How well do first-principles methods describe (NH3OH)2SiF6·2H2O (C2/c)?

### Volume
| source | value | notes |
|---|---|---|
| r2SCAN+rVV10 | 7.63 Å³/atom | calculated |
| lab | 8.07 Å³/atom | diffraction |